Computed values

orthorhombic Ag₃Zn (Pmmn, orthorhombic) was studied in r²SCAN, where its average volume per atom equals 16.4 Å3/atom.

rhombohedral Y₈P₃Te₄Se (R3̄m, rhombohedral) was studied in r2SCAN+rVV10, where its average volume per atom equals 25.9 Å3/atom.

orthorhombic RbVO(SO₄)₂ (P2₁2₁2₁, orthorhombic) was studied in r²SCAN, where its average volume per atom equals 14.3 Å3/atom.

C22H18CdN8O8 (P-1) was studied in r2SCAN+rVV10, where its average volume per atom equals 9.6 Å3/atom.

cubic Ni₃AgO (Pm3̄m, cubic) was studied in r²SCAN, where its average volume per atom equals 11.3 Å3/atom.

rhombohedral Ni₂FeSnO₆ (R3, rhombohedral) was studied in r2SCAN+U, where its average volume per atom equals 10.3 Å3/atom.

NbRh2Pt (P4/mmm) was studied in r²SCAN, where its average volume per atom equals 14.8 Å3/atom.

tetragonal Y₃RuAu₂ (P4/mmm, tetragonal) was studied in r²SCAN, where its average volume per atom equals 21.9 Å3/atom.

Within r2SCAN+U, tetragonal BaNdCo₂O₅ (P4/mmm, tetragonal) is found to have an average volume per atom of 13.1 Å3/atom. In the lab, BaNdCo2O5 (Pmmm) shows a volume of 13.04 Å³/atom (diffraction).

Within r²SCAN, UNi2In (Fm-3m) is found to have an average volume per atom of 17.1 Å3/atom.

Within r2SCAN+rVV10, orthorhombic KGdAuSe₃ (Cmcm, orthorhombic) is found to have an average volume per atom of 26.9 Å3/atom.

tetragonal BaZn₁₂ (I4/mmm, tetragonal) was studied in r²SCAN, where its average volume per atom equals 16.6 Å3/atom.

Within r²SCAN, Mg2NiIn (P4/mmm) is found to have an average volume per atom of 17.9 Å3/atom.

Within r²SCAN, tetragonal ZrNbC₂ (P4/mmm, tetragonal) is found to have an average volume per atom of 12.1 Å3/atom.

hexagonal YMgPd (P6̄2m, hexagonal) was studied in r²SCAN, where its average volume per atom equals 21.7 Å3/atom.

Within r²SCAN, Ba2SrBiO5 (Cmc21) is found to have an average volume per atom of 18.2 Å3/atom.